C6H18Cl2N2O2 (P-1): calculated and measured properties

Volume
- calculated, r²SCAN+rVV10: 8.55 Å³/atom
- expt.: 9.00 Å³/atom (293 K, diffraction)